CdZn3S2Se2 (P3m1), neutral Zn vacancy (site 1 of 3), 32-atom cell by PBEsol => calculated widest gap near the Fermi level 1.023 eV, calculated gap between filled and empty levels 0.000 eV
trigonal CdZn3S4 (P3m1), neutral cadmium-site vacancy, 32-atom cell by LDA => calculated widest gap near the Fermi level 1.906 eV, calculated gap between filled and empty levels 0.000 eV [observed: Cd0.25Zn0.75S (alloy, P63mc): band gap 3.2 eV (film, optical absorption)]
trigonal InGa2N3 (P3m1) by PBE => calculated widest gap near the Fermi level 0.378 eV, calculated gap between filled and empty levels 0.378 eV
SnSi5C4Ge2 (R3), As substituting for Ge (next to 3 Si and 1 Sn), 1 in 4 by PBEsol => calculated widest gap near the Fermi level 0.252 eV, calculated gap between filled and empty levels 0.000 eV
Ga4Se3S (P3m1), Si substituting for Ga (site 3 of 4), 6.25% Si by PBEsol+D3 => calculated widest gap near the Fermi level 0.757 eV, calculated gap between filled and empty levels 0.000 eV
2H-SiC (P63mc), neutral carbon-site vacancy, 36-atom cell by GFN1-xTB (tight binding) => calculated widest gap near the Fermi level 1.124 eV, calculated gap between filled and empty levels 0.108 eV [observed: undoped SiC (2H, P63mc): band gap 3.3 eV (indirect)]
rhombohedral MgIn2Se4 (R-3m), neutral selenium-site vacancy (3-fold site), 28-atom cell by PBE0@PBE => calculated widest gap near the Fermi level 1.769 eV, calculated gap between filled and empty levels 1.769 eV
orthorhombic ZnO (Imm2), under -4.5% of biaxial strain in the (110) plane by HSE06 => calculated widest gap near the Fermi level 2.385 eV, calculated gap between filled and empty levels 2.385 eV [observed: unstrained ZnO (wurtzite, P63mc): band gap 3.38 eV]